First-principles data

[PET-OMAD-S+D3(BJ) (machine-learned potential)] CdHgZn2Te4 [P3m1]: cell volume per atom = 30.0 Å³ per atom
[DFT-HSE06] Sc2HfInC [No. 123]: cell volume per atom = 18.4 Å³ per atom
[HSEsol] wurtzite CdSe, +2% isotropic strain within the (10-10) plane: cell volume per atom = 28.4 Å³ per atom [experiment: unstrained CdSe (P63mc): volume = 28.05 Å³/atom (diffraction)]
[DFT-HSE06] InGa3AsBi3 [No. 38], +1% isotropic strain within the (001) plane: cell volume per atom = 31.3 Å³ per atom
[MS2] Sc2SeS [R3m]: cell volume per atom = 18.9 Å³ per atom
[rMS-RPBEl] CaIrAs [No. 187]: cell volume per atom = 21.7 Å³ per atom
[DFT-PBEsol] CaTaNO2 [No. 99]: cell volume per atom = 13.0 Å³ per atom
[DFT-PBEsol] orthorhombic SnS [No. 62], pressurized to 1.5 GPa: cell volume per atom = 22.5 Å³ per atom [experiment: SnS (Pnma) at ambient pressure: volume = 24.54 Å³/atom (diffraction)]
[DFT-PBEsol] As2Te2Se [No. 71]: cell volume per atom = 25.5 Å³ per atom
[WC] Ga2AlP2As [No. 119], pressurized to 1 GPa: cell volume per atom = 21.2 Å³ per atom
[DFT-PBEsol] Li2CdSiSe2STe [Cm], +1.6% biaxial strain in the (001) plane: cell volume per atom = 24.1 Å³ per atom
[DFT-HSE06] TaNb2Mo3Al2 [No. 5]: cell volume per atom = 16.1 Å³ per atom
[DFT-r2SCAN] CsKCu2Cd2S4 [No. 35]: cell volume per atom = 26.1 Å³ per atom
[DFT-r2SCAN] MgIn2SnAs4 [No. 121], pressurized to 2 GPa: cell volume per atom = 27.1 Å³ per atom
[DFT-HSE06] InGaAl2P4 [No. 38]: cell volume per atom = 21.7 Å³ per atom
[DFT-HSE06] InCu2Sn4 [No. 166]: cell volume per atom = 23.2 Å³ per atom
[PET-OMat-S (machine-learned potential)] L12 NbZn3 [No. 221]: cell volume per atom = 15.3 Å³ per atom [experiment: volume = 15.22 Å³/atom (diffraction)]
[DFT-HSE06] SrCaSc4O8 [No. 216], +2.25% isotropic strain within the (110) plane: cell volume per atom = 14.1 Å³ per atom
[r2SCAN+D3(BJ)] Al2S2Te [No. 12]: cell volume per atom = 23.8 Å³ per atom
[rSCAN] IrRhCdAl [No. 216]: cell volume per atom = 14.9 Å³ per atom
[DFT-r2SCAN] PbPdPt2O6 [No. 65]: cell volume per atom = 12.5 Å³ per atom
[DFT-HSE06] Sr2MnSnO6 [No. 87], -2.4% isotropic strain within the (001) plane: cell volume per atom = 11.6 Å³ per atom
[DFT-r2SCAN] Li4RaSb2 [R-3m], +0.5% biaxial strain in the (0001) plane: cell volume per atom = 26.0 Å³ per atom
[DFT-PBEsol] V3RuN [Pm-3m]: cell volume per atom = 11.6 Å³ per atom
[DFT-PBEsol] AlB3As4 [No. 160], pressurized to 10 GPa: cell volume per atom = 14.4 Å³ per atom
[r2SCAN+D3(BJ)-ATM+SOC] Pt2Cu5Ag [I4/mmm]: cell volume per atom = 13.1 Å³ per atom
[DFT (LDA)] RbNa5H6 [No. 189]: cell volume per atom = 14.9 Å³ per atom
[DFT-r2SCAN] Sr3Al2SnGe [No. 44]: cell volume per atom = 30.1 Å³ per atom
[DFT (LDA)] Al2BiAsTe4 [P2/m]: cell volume per atom = 26.2 Å³ per atom
[HSE12s] Pb3Si5 [No. 25]: cell volume per atom = 26.4 Å³ per atom
[DFT-r2SCAN] Ba3MgCd2O6 [C2]: cell volume per atom = 18.6 Å³ per atom
[DFT-PBEsol] ordered Na0.25Li0.75H [No. 221]: cell volume per atom = 9.6 Å³ per atom